How well do first-principles methods describe KNaNbOF5 (Pna21)?

### Volume
| source | value | notes |
|---|---|---|
| DFT-r2SCAN | 15.75 Å³/atom | calculated |
| expt. | 15.75 Å³/atom | 153 K, diffraction |